First-principles data

| formula | symmetry | case | theory | atomic volume [Å³/atom] | experiment |
|---|---|---|---|---|---|
| Fe2VSe3 | P21/m | - | r2SCAN | 21.4 | - |
| tetragonal BiAgOSe | P4/nmm | - | r²SCAN+rVV10 | 18.7 | - |
| orthorhombic BiAgS | Pnma | - | r2SCAN | 28.4 | - |
| Ba2Al7Si | P4mm | - | r2SCAN | 23.1 | - |
| rhombohedral NbAlO3 | R-3 | - | r²SCAN+rVV10 | 10.1 | - |
| monoclinic InCdAgS3 | Cm | - | HSE06+D3 | 24.0 | - |
| L12 GaFe3 | Pm-3m | - | r2SCAN | 12.1 | volume 12.67 Å³/atom (diffraction) |
| tetragonal PtPd5Si | P4/mmm | - | r2SCAN | 15.1 | - |
| monoclinic AuSbO3 | C2/m | - | r2SCAN | 15.5 | - |
| GaAl7O12 | R-3 | - | HSE06 | 8.6 | - |
| δ-titanium dihydride | Fm-3m | spin-unpolarized | r2SCAN | 7.1 | TiH2 (Fm-3m): volume 7.25 Å³/atom (diffraction) |
| tetragonal MnLa2Sb4 | P-4m2 | - | r²SCAN+rVV10 | 29.1 | - |
| tetragonal Be2La2GeO7 | P-42_1m | - | r2SCAN | 12.2 | volume 12.26 Å³/atom (diffraction) |
| orthorhombic InCa2 | Pnma | - | r²SCAN+rVV10 | 31.6 | volume 32.53 Å³/atom (diffraction) |
| triclinic Ta5H3 | P1 | - | r2SCAN | 12.2 | - |
| rhombohedral VTiO3 | R3c | - | HSE06 | 10.3 | - |
| triclinic Al8Ag7LiO16 | P1 | - | r²SCANh | 12.4 | - |
| monoclinic Sc3BC3 | C2/m | - | r2SCAN | 12.3 | - |
| tetragonal Al3SrSi | I4mm | - | r2SCAN | 21.2 | - |
| monoclinic Sn8SrBa15O32 | Cm | - | r²SCANh | 16.2 | - |
| RbC3O3 | C2/m | - | r2SCAN | 14.0 | volume 13.95 Å³/atom (223 K, diffraction) |
| L21 AlTaCo2 | - | - | r2SCAN | 13.0 | - |
| monoclinic Zn2Au8Sb | C2/m | - | r2SCAN | 17.9 | - |
| monoclinic NbTi3O8 | P2/m | - | r2SCAN | 10.8 | - |
| rhombohedral Ti16GaAuZn14O48 | R3 | - | HSEsol | 10.0 | - |
| Ag2HgSnTe3S | Cm | - | r²SCAN+rVV10 | 30.6 | - |
| HfZr2Se6 | P-3m1 | - | r²SCAN+rVV10 | 25.5 | - |
| monoclinic Al2Ge2O7 | P2_1/c | - | r²SCAN+rVV10 | 11.3 | Al2Ge2O7 (C2/c): volume 11.39 Å³/atom (diffraction) |
| trigonal La2SbI2 | P-3m1 | - | r²SCAN+rVV10 | 39.5 | - |
| rhombohedral Nb3Cu12SbTe16 | R3m | spin-unpolarized | HSEsol | 25.9 | - |
| tetragonal AgTlTe2 | P4/nmm | - | r2SCAN | 30.5 | AgTlTe2 (I-4m2): volume 29.23 Å³/atom (diffraction) |
| orthorhombic zinc orthotitanate | Pnma | - | r2SCAN | 13.6 | Zn2TiO4 (P4322): volume 10.81 Å³/atom (diffraction) |